Simulation summary

tetragonal Ru₂Ge₃
functional: HSE06
calculated maximum gap around the Fermi energy: 0.776 eV
calculated occupied-unoccupied gap: 0.776 eV
observed: band gap = 0.34 eV (high-temperature, thermal gap)

ordered GaTe₀.₅S₀.₅, Si replacing Ga (Si(Ga)) (next to 1 Ga, 1 S and 2 Te) in a sheet, substituted fraction x = 1/16
functional: HSE06
calculated maximum gap around the Fermi energy: 1.974 eV
calculated occupied-unoccupied gap: 0.000 eV

WCaO₄ [No. 15], Mn replacing W (Mn(W)), substituted fraction x = 1/4
functional: PBE0
remark: doubtful
calculated maximum gap around the Fermi energy: 2.964 eV

Mo₂K₂O₇ [No. 2], S replacing O (S(O)) (site 3 of 7), substituted fraction x = 1/28
functional: HSE06
calculated maximum gap around the Fermi energy: 3.553 eV
calculated occupied-unoccupied gap: 3.553 eV

M'-YTaO4 [P2/c]
functional: r2SCAN
calculated maximum gap around the Fermi energy: 4.585 eV
calculated occupied-unoccupied gap: 4.585 eV
observed: optical gap = 5.1 eV (at an unstated temperature, from absorption and luminescence, on a powder)

ordered In₀.₅Al₀.₅P₀.₈₇₅As₀.₁₂₅ [No. 6], neutral vacancy on the Al sublattice (V(Al)) (site 4 of 4), 32-site supercell
functional: HSE06
calculated maximum gap around the Fermi energy: 1.441 eV
calculated occupied-unoccupied gap: 0.000 eV

Ga₇PAs₂Sb₄ [No. 44], S replacing As (S(As)) (site 2 of 2), substituted fraction x = 1/4
functional: HSE06
calculated maximum gap around the Fermi energy: 0.492 eV
calculated occupied-unoccupied gap: 0.000 eV

Cd₂MgSSe₂ [No. 36], Bi replacing Se (Bi(Se)), substituted fraction x = 1/12
functional: HSE06
calculated maximum gap around the Fermi energy: 0.647 eV
calculated occupied-unoccupied gap: 0.647 eV
net magnetic moment of the simulation cell (spin only): 1 μ_B
maximum atom-resolved spin moment: 0.335 μ_B

NaGeSb [P63mc]
functional: PBEsol0
remark: doubtful
calculated maximum gap around the Fermi energy: 0.976 eV
calculated occupied-unoccupied gap: 0.976 eV

NiSr₂PoO₆ [No. 12], neutral vacancy on the O sublattice (V(O)) (5-fold site), 30-site supercell
functional: HISS
calculated maximum gap around the Fermi energy: 1.005 eV
calculated occupied-unoccupied gap: 1.005 eV

MgBaAsH [No. 156], S replacing As (S(As)), substituted fraction x = 1/9
functional: HSE06
calculated maximum gap around the Fermi energy: 2.372 eV
calculated occupied-unoccupied gap: 0.000 eV

CoLi₂GeS₄ [No. 7], Te replacing S (Te(S)) (site 1 of 4), substituted fraction x = 1/16
functional: PBEsol
calculated maximum gap around the Fermi energy: 0.261 eV
calculated occupied-unoccupied gap: 0.261 eV

CuAuK₄As₂ [No. 12], Hg replacing Au (Hg(Au)), substituted fraction x = 1/4
functional: r2SCAN+D3(BJ)
remark: doubtful: the moment doesn't fit the electron count, so bands are partly filled on this k-mesh
calculated maximum gap around the Fermi energy: 1.075 eV
calculated occupied-unoccupied gap: 0.000 eV

ordered Sc₀.₄Ga₀.₄Al₀.₂N [No. 160], neutral Ga on the Sc site (Ga(Sc)) (site 1 of 2), 40-site supercell
functional: DD-r2SCANH+SOC
calculated maximum gap around the Fermi energy: 2.794 eV
calculated occupied-unoccupied gap: 2.794 eV

In₂Sr₃As₄ [No. 12]
functional: DD-RSH-CAM
calculated maximum gap around the Fermi energy: 0.858 eV
calculated occupied-unoccupied gap: 0.858 eV

TlHgKTe [No. 216]
functional: r2SCANh
calculated maximum gap around the Fermi energy: 1.955 eV
calculated occupied-unoccupied gap: 1.955 eV

wurtzite MgSe, Te replacing Se (Te(Se)), substituted fraction x = 1/18
functional: r2SCAN
calculated maximum gap around the Fermi energy: 3.234 eV
calculated occupied-unoccupied gap: 3.234 eV
observed: undoped MgSe (zincblende, F-43m): band gap = 4.0 eV

BaLa2ZnO5 [I4/mcm]
functional: GW (G₀W₀@PBEsol)
calculated maximum gap around the Fermi energy: 4.892 eV
calculated occupied-unoccupied gap: 4.892 eV
observed: optical gap = 4.7 eV (roughly, from a Tauc plot for an indirect gap, at an unstated temperature, by diffuse reflectance, on a powder)

Cs2Li2ThSe4 [C2/m], neutral Se vacancy (3-fold site), 27-atom cell
functional: PBEsol
calculated maximum gap around the Fermi energy: 1.776 eV
calculated occupied-unoccupied gap: 0.000 eV

MnAuO3 [P21/m], neutral Au interstitial, 30-atom cell
functional: r2SCAN
remark: not the ground state
calculated maximum gap around the Fermi energy: 0.346 eV
calculated occupied-unoccupied gap: 0.346 eV

MgZnO2 [P-421m], neutral O vacancy (next to 3 Mg and 1 Zn), 32-atom cell
functional: LDA
calculated maximum gap around the Fermi energy: 1.072 eV
calculated occupied-unoccupied gap: 1.072 eV
observed: Mg0.5Zn0.5O (alloy): band gap = 4.5 eV (film)

Th3P4-type Zr₃N₄, Ca replacing Zr (Ca(Zr)), substituted fraction x = 1/12
functional: HSE06
calculated maximum gap around the Fermi energy: 1.667 eV
calculated occupied-unoccupied gap: 0.000 eV
observed: undoped Zr3N4 (cubic Th3P4 type, I-43d): band gap = 1.6 eV (direct; spectroscopy combined with theory, soft X-ray spectroscopy)

ordered MgS₀.₅Se₀.₅ [No. 122]
functional: HSE06
calculated maximum gap around the Fermi energy: 3.955 eV
calculated occupied-unoccupied gap: 3.955 eV

B₅N₄P [No. 44], neutral interstitial Li (Liᵢ), 70-site supercell
functional: GFN1-xTB (tight binding)
calculated maximum gap around the Fermi energy: 3.178 eV
calculated occupied-unoccupied gap: 0.000 eV